Calculated properties

ZrCoRh2 (#123) by r2SCAN -> maximum local magnetic moment 2.09 μ_B, magnetisation μ0M 0.47 T, Fermi-level spin polarization magnitude 48 %, energy change from FM to the most stable non-FM ordering 38 meV per magnetic atom
Mn2Al (I4/mmm) by r2SCAN -> maximum local magnetic moment 3.12 μ_B, magnetisation μ0M 0.00 T, Fermi-level spin polarization magnitude 0.00 %, energy change from FM to the most stable non-FM ordering -41 meV per magnetic atom
NaFeGa4O8 (#6) by r2SCAN+U -> maximum local magnetic moment 3.97 μ_B, magnetisation μ0M 0.00 T, energy change from FM to the most stable non-FM ordering -148 meV per magnetic atom
Fe5AgSe2 (#63) by r2SCAN+rVV10 -> maximum local magnetic moment 3.04 μ_B, magnetisation μ0M 0.00 T, Fermi-level spin polarization magnitude 0.00 %, energy change from FM to the most stable non-FM ordering -17 meV per magnetic atom
K3Li2Ti2F11 (Immm) by r2SCAN+U (remark: the magnetic order is undecided) -> maximum local magnetic moment 0.72 μ_B, magnetisation μ0M 0.09 T, energy change from FM to the most stable non-FM ordering 0.0 meV per magnetic atom
rock-salt MnO (Fm-3m) by r2SCAN+U -> maximum local magnetic moment 4.25 μ_B, magnetisation μ0M 0.00 T, energy change from FM to the most stable non-FM ordering -71 meV per magnetic atom [observed: ordered moment 5 μB (for Mn, neutron diffraction)]
RbTiCdAs2 (#74) by r2SCAN (remark: the magnetic order is undecided) -> maximum local magnetic moment 0.83 μ_B, magnetisation μ0M 0.08 T, Fermi-level spin polarization magnitude 97 %, energy change from FM to the most stable non-FM ordering 1 meV per magnetic atom
YFe2IrB2 (#166) by r2SCAN -> maximum local magnetic moment 2.18 μ_B, magnetisation μ0M 0.00 T, Fermi-level spin polarization magnitude 0.00 %, energy change from FM to the most stable non-FM ordering -35.2 meV per magnetic atom
Ti5Cu8Zn3 (#221) by PBEsol -> maximum local magnetic moment 0.75 μ_B, magnetisation μ0M 0.13 T, Fermi-level spin polarization magnitude 8 %, energy change from FM to the most stable non-FM ordering 8 meV per magnetic atom
Li10MnFe6(AsO4)(PO4)7 (#1) by r2SCAN+U (remark: the magnetic order is undecided) -> maximum local magnetic moment 4.13 μ_B, magnetisation μ0M 0.10 T, energy change from FM to the most stable non-FM ordering -10 meV per magnetic atom
Ti3CrC (#123) by r2SCAN -> maximum local magnetic moment 2.35 μ_B, magnetisation μ0M 0.00 T, Fermi-level spin polarization magnitude 0.00 %, energy change from FM to the most stable non-FM ordering -325 meV per magnetic atom
FeNiSi (#216) by r2SCAN -> maximum local magnetic moment 3.21 μ_B, magnetisation μ0M 1.12 T, Fermi-level spin polarization magnitude 25 %, energy change from FM to the most stable non-FM ordering 20 meV per magnetic atom
LiMoO2 (#141) by r2SCAN+U -> maximum local magnetic moment 1.66 μ_B, magnetisation μ0M 0.00 T, energy change from FM to the most stable non-FM ordering -235 meV per magnetic atom
Nb2VMn6 (#8) by r2SCAN (remark: the magnetic order is undecided) -> maximum local magnetic moment 3.03 μ_B, magnetisation μ0M 0.00 T, Fermi-level spin polarization magnitude 0.00 %
NaCu2TiTe3 (#160) by r2SCAN (remark: the magnetic order is undecided) -> maximum local magnetic moment 1.18 μ_B, magnetisation μ0M 0.00 T, Fermi-level spin polarization magnitude 0.00 %
Ni2PdF6 (P42/mnm) by r2SCAN+U -> maximum local magnetic moment 1.74 μ_B, magnetisation μ0M 0.00 T, energy change from FM to the most stable non-FM ordering -33 meV per magnetic atom
LiNbFeCoP2 (#115) by r2SCAN -> maximum local magnetic moment 1.49 μ_B, magnetisation μ0M 0.00 T, Fermi-level spin polarization magnitude 0.00 %
TcFe2B (#82) by r2SCAN -> maximum local magnetic moment 2.60 μ_B, magnetisation μ0M 1.38 T, Fermi-level spin polarization magnitude 18 %, energy change from FM to the most stable non-FM ordering 23 meV per magnetic atom
ZrMnP2S (#12) by r2SCAN+rVV10 -> maximum local magnetic moment 2.53 μ_B, magnetisation μ0M 0.00 T, Fermi-level spin polarization magnitude 0.00 %, energy change from FM to the most stable non-FM ordering -22 meV per magnetic atom
NiO2 (P42/mnm) by r2SCAN -> maximum local magnetic moment 0.29 μ_B, magnetisation μ0M 0.18 T, Fermi-level spin polarization magnitude 66 %, energy change from FM to the most stable non-FM ordering 7 meV per magnetic atom
Mg4Hf3V2N9 (#12) by r2SCAN -> maximum local magnetic moment 1.05 μ_B, magnetisation μ0M 0.00 T, Fermi-level spin polarization magnitude 0.00 %, energy change from FM to the most stable non-FM ordering -64 meV per magnetic atom
Cs2NiO3 (Cmce) by r2SCAN -> maximum local magnetic moment 1.79 μ_B, magnetisation μ0M 0.00 T, energy change from FM to the most stable non-FM ordering -253 meV per magnetic atom
BaZr4Si2 (#136) by r2SCAN (remark: the magnetic order is undecided) -> maximum local magnetic moment 0.30 μ_B, magnetisation μ0M 0.00 T, Fermi-level spin polarization magnitude 0.00 %, energy change from FM to the most stable non-FM ordering -9 meV per magnetic atom
orthorhombic cobalt ditelluride by r2SCAN -> maximum local magnetic moment 1.17 μ_B, magnetisation μ0M 0.17 T, Fermi-level spin polarization magnitude 100 %, energy change from FM to the most stable non-FM ordering 86.5 meV per magnetic atom
Fe3Ge (Pm-3m) by r2SCAN -> maximum local magnetic moment 2.73 μ_B, magnetisation μ0M 1.85 T, Fermi-level spin polarization magnitude 19 %, energy change from FM to the most stable non-FM ordering 157 meV per magnetic atom [observed: ordered moment 2.2 μB (for Fe, magnetization and Mossbauer spectroscopy), net moment 1.65 μB/atom (by magnetisation measurements)]
Mo3BN5 (#2) by r2SCAN -> maximum local magnetic moment 1.18 μ_B, magnetisation μ0M 0.00 T, Fermi-level spin polarization magnitude 0.00 %
Fe2SiO3Se (#14) by r2SCAN+rVV10 -> maximum local magnetic moment 3.27 μ_B, magnetisation μ0M 0.00 T, energy change from FM to the most stable non-FM ordering -176 meV per magnetic atom
BaFeN2 (#64) by r2SCAN -> maximum local magnetic moment 2.51 μ_B, magnetisation μ0M 0.00 T, energy change from FM to the most stable non-FM ordering -163 meV per magnetic atom
NiPd2CuAu4 (#123) by PBEsol (remark: the magnetic order is undecided) -> maximum local magnetic moment 0.28 μ_B, magnetisation μ0M 0.03 T, Fermi-level spin polarization magnitude 32 %, energy change from FM to the most stable non-FM ordering 1 meV per magnetic atom
FePd7Be8 (Fd-3m) by r2SCAN -> maximum local magnetic moment 0.87 μ_B, magnetisation μ0M 0.00 T, Fermi-level spin polarization magnitude 0.00 %, energy change from FM to the most stable non-FM ordering -8 meV per magnetic atom
Na2La2TaV3O12 (#5) by r2SCAN -> maximum local magnetic moment 1.14 μ_B, magnetisation μ0M 0.00 T, energy change from FM to the most stable non-FM ordering -2 meV per magnetic atom
MgTi3Se6 (#12) by r2SCAN+rVV10 (remark: the magnetic order is undecided) -> maximum local magnetic moment 0.58 μ_B, magnetisation μ0M 0.00 T, Fermi-level spin polarization magnitude 0.00 %, energy change from FM to the most stable non-FM ordering -1 meV per magnetic atom